{"compound": "ordered Hg₀.₅Zn₀.₅Se₀.₅Te₀.₂₅S₀.₂₅", "space_group": "P3m1, No. 156", "system": "(1+1) SL", "method": "r2SCAN", "volume [Å³/atom]": 26.5}
{"compound": "Zn4TeSeS2", "space_group": "P-4m2", "system": "2 + 2 superlattice", "method": "Stillinger-Weber (force field)", "volume [Å³/atom]": 23.0}
{"compound": "rutile HfO₂", "space_group": "P4₂/mnm, No. 136", "method": "MACE-MPA-0 (machine-learned potential)", "volume [Å³/atom]": 12.7, "experiment": "HfO2 (P21/c): volume = 11.53 Å³/atom (diffraction)"}
{"compound": "Nb", "method": "r2SCAN", "volume [Å³/atom]": 17.9, "experiment": "volume = 18.07 Å³/atom (diffraction)"}
{"compound": "Ge₂MoTi", "space_group": "P6̄m2, No. 187", "method": "PET-OMAD-S (machine-learned potential)", "volume [Å³/atom]": 15.7}
{"compound": "ordered Zr₀.₅Ti₀.₅Si", "space_group": "Pmn2₁, No. 31", "method": "PW91", "volume [Å³/atom]": 16.5}
{"compound": "CdHg₄S₂Te₄Zn", "space_group": "P3m1, No. 156", "system": "(2+2) SL", "method": "PET-MAD-S 1.6 (machine-learned potential)", "volume [Å³/atom]": 31.0}
{"compound": "ordered In₀.₅Ga₀.₅Sb", "space_group": "P3m1, No. 156", "system": "(4+4) SL", "method": "PET-MAD-S 1.6 (machine-learned potential)", "volume [Å³/atom]": 31.9}
{"compound": "CeHfO4", "space_group": "P4/mmm", "system": "1 + 1 superlattice", "method": "PBEsol", "volume [Å³/atom]": 11.9}
{"compound": "AgCuF₄Li₂", "space_group": "P6̄m2, No. 187", "system": "(1+1) SL", "method": "PBE", "volume [Å³/atom]": 10.9}
{"compound": "CN₃Zr₄", "space_group": "C2/m, No. 12", "method": "optB86b-vdW", "volume [Å³/atom]": 12.2}
{"compound": "ordered Ta₀.₅Nb₀.₅Se₀.₅S₀.₅Te", "space_group": "P3m1, No. 156", "system": "(1+1) SL", "method": "r²SCAN+D3(BJ)", "volume [Å³/atom]": 24.0}